At the PET-OMat-S (machine-learned potential) level, monoclinic intermetallic AuInSn<sub>3</sub> (Cc) shows a lowest optical phonon at the zone centre (negative if imaginary) of 29.75 cm⁻¹.
According to GGA-PBE, rhombohedral Ga<sub>5</sub>PAs<sub>2</sub>Sb<sub>2</sub> (R3m) (under 1.5 GPa pressure) (remark: doubtful) has a density of states within about 0.2 eV of the Fermi level of 0.029 states/eV per atom.
According to MACE-MPA-0 (machine-learned potential), a sheet of ZrTiSnSe<sub>6</sub> (zirconium titanium tin selenide) (-1.2% in-plane biaxial strain) has an energy relative to the unstrained cell of 2.578 meV/atom and a mean in-plane stress, positive in tension of -0.852 N/m.
According to HSE06@PBE, rhombohedral MgZnSe<sub>2</sub> (magnesium zinc selenide) (R-3m) (+1% uniaxial deformation along [0001]) has a computed band gap of 1.06 eV.
At the GGA-PBE level, tetragonal SnGeC<sub>14</sub> (P-4m2) ((001)-plane biaxial strain: +1%) (remark: without LO-TO splitting) shows a top optical phonon of 1171 cm-1.
According to GGA-PBE, Pb2TiSnO6 (I4/m) has an energy of formation of -1.87 eV/atom.
According to DFT-LDA, zinc blende ferrous oxide (lattice fixed to that of ZnO) has a density of states within about 0.2 eV of the Fermi level of 0.862 states/eV per atom, a mean Fermi velocity of 1.714 10⁵ m/s, a spin polarisation near the Fermi level of -96.24 %, a shear modulus (Hill average) of 7.05 GPa, a Young's modulus (Hill average) of 20.85 GPa and an elastic constant C11 of 190.1 GPa. When unstrained FeO (wüstite, Fm-3m) is measured, the shear modulus is 47 GPa (298 K, polycrystalline average).
According to r²SCAN, orthorhombic FeMn<sub>2</sub>Ti<sub>2</sub>O<sub>8</sub> (iron manganese titanium oxide) (Cmce) has a largest spin moment on one atom of 4.110 μB.
According to DFT-LDA, a sheet of TlGaS<sub>2</sub> (thallium gallium sulfide) (+1% in-plane biaxial strain) (remark: doubtful) has an electron affinity of 5.55 eV.
At the GGA-PBE level, trigonal Mg<sub>2</sub>Cd<sub>4</sub>S<sub>5</sub>Se (P3m1) shows an energy of formation of -0.87 eV/atom.
According to r2SCAN+D3(BJ), hexagonal Mo<sub>3</sub>SnS<sub>8</sub> (molybdenum tin sulfide) (P-6m2) has an energy of formation of -0.77 eV/atom.
At the HSE level, GeSi3 (R3m) (+3% biaxial strain in the (0001) plane) shows a computed smallest direct gap of 0.997 eV.
According to r²SCAN, Ta4FeTe4Se4 (F-43m) (remark: not the ground state) has a density of 8.156 g/cm³, a mean distance to the nearest neighbour of 2.549 Å, a lattice constant a of 10.94 Å and a mean distance from the Fe site to its 4 nearest neighbours of 2.554 Å.
At the PBE0 level, Mo₂SSeTe₂ (P3m1) (remark: doubtful) shows a computed smallest direct gap of 1.151 eV.
At the GGA-PBEsol level, arsenopyrite-type OsAsS shows a density of 10.14 g/cm³, a mean distance to the nearest neighbour of 2.347 Å, a lattice constant a of 5.925 Å, a lattice constant b of 5.897 Å, a lattice constant c of 5.975 Å and a β of the conventional cell of 111.2 °. As measured, it has a density of 10.03 g/cm³ (arsenopyrite type, 298 K, X-ray density) and a = 5.964, b = 5.925 Å (X-ray powder diffractometry, on the paper's own axes).
According to r²SCAN, trigonal YScAlN<sub>3</sub> (yttrium scandium aluminum nitride) (P3m1) (remark: without LO-TO splitting) has a top optical phonon of 681 cm-1.